DFT results

Within HSE06, AgCuMgSnTe<sub>4</sub> (#82) (+1% strain applied along the [001] axis) is found to have a calculated smallest direct gap of 0.882 eV, an energy relative to the unstrained cell of 0.277 meV/atom and a uniaxial stress, positive in tension of 0.273 GPa.
ScKSe<sub>2</sub> (#160) was studied in HLE17, where its calculated smallest direct gap equals 2.128 eV.
Pb<sub>3</sub>MgS<sub>4</sub> (#38) was studied in r2SCAN, where its calculated smallest direct gap equals 1.274 eV.
Within r2SCANh, SnSi<sub>3</sub> (#156) is found to have a calculated smallest direct gap of 0.813 eV.
Ag<sub>2</sub>ZnSiS<sub>4</sub> (#31) ((001)-plane biaxial strain: +2%) was studied in HSE06, where its calculated smallest direct gap equals 2.526 eV. When unstrained Ag2ZnSiS4 (Pc) is measured, the optical gap is 3.28 eV (at an unstated temperature, by diffuse reflectance spectroscopy).
Be<sub>4</sub>CdTe<sub>5</sub> (#119) (-0.8% strain applied along the [001] axis) was studied in HISS, where its calculated smallest direct gap equals 2.695 eV, its energy relative to the unstrained cell equals 0.362 meV/atom and its uniaxial stress, positive in tension equals -0.586 GPa.
4H-silicon carbide (-1.5% (11-20) biaxial strain, out-of-plane dimension fixed) was studied in GFN1-xTB (tight binding), where its calculated smallest direct gap equals 3.129 eV. Experimentally, unstrained SiC (3C, F-43m) has a smallest direct gap of 6.0 eV (298 K).
scheelite-type potassium pertechnetate was studied in LDA, where its calculated smallest direct gap equals 3.108 eV.
Within r2SCAN0, Al3As2Sb (P31m) (on the lattice of Ga3As2Sb) is found to have a calculated smallest direct gap of 2.573 eV.
Within rSCAN, Ag<sub>2</sub>Ga<sub>2</sub>STe<sub>3</sub> (#5) (at 3 gigapascals) is found to have a calculated smallest direct gap of 1.038 eV.
BeHg<sub>3</sub>TeS<sub>3</sub> (#160) (-1.6% strain applied along the [1-100] axis) was studied in DD-r2SCANH, where its calculated smallest direct gap equals 1.316 eV.
Within TPSSh, Sc<sub>2</sub>InAlN<sub>4</sub> (#99) ((001)-plane biaxial strain: +2.25%) is found to have a calculated smallest direct gap of 1.146 eV.
Within PBEsol, Lu<sub>2</sub>C<sub>3</sub>N<sub>6</sub> (#155) (+2.25% (10-10) biaxial strain, out-of-plane dimension fixed) is found to have a calculated smallest direct gap of 3.564 eV.
YSc<sub>3</sub>InN<sub>5</sub> (#44) was studied in DD-r2SCANH+SOC, where its calculated smallest direct gap equals 1.834 eV.
Within HSE06, Ga<sub>5</sub>AlAs<sub>6</sub> (#156) is found to have a calculated smallest direct gap of 1.439 eV.
Within rSCAN, SiPtO<sub>4</sub> (#109) is found to have a calculated smallest direct gap of 1.669 eV.